Simulation summary

r2SCAN predicts that silica [R-3] has a volume of 17.9 A^3/atom. Measurements on SiO2 (P3221) find a volume of 12.56 Å³/atom (diffraction).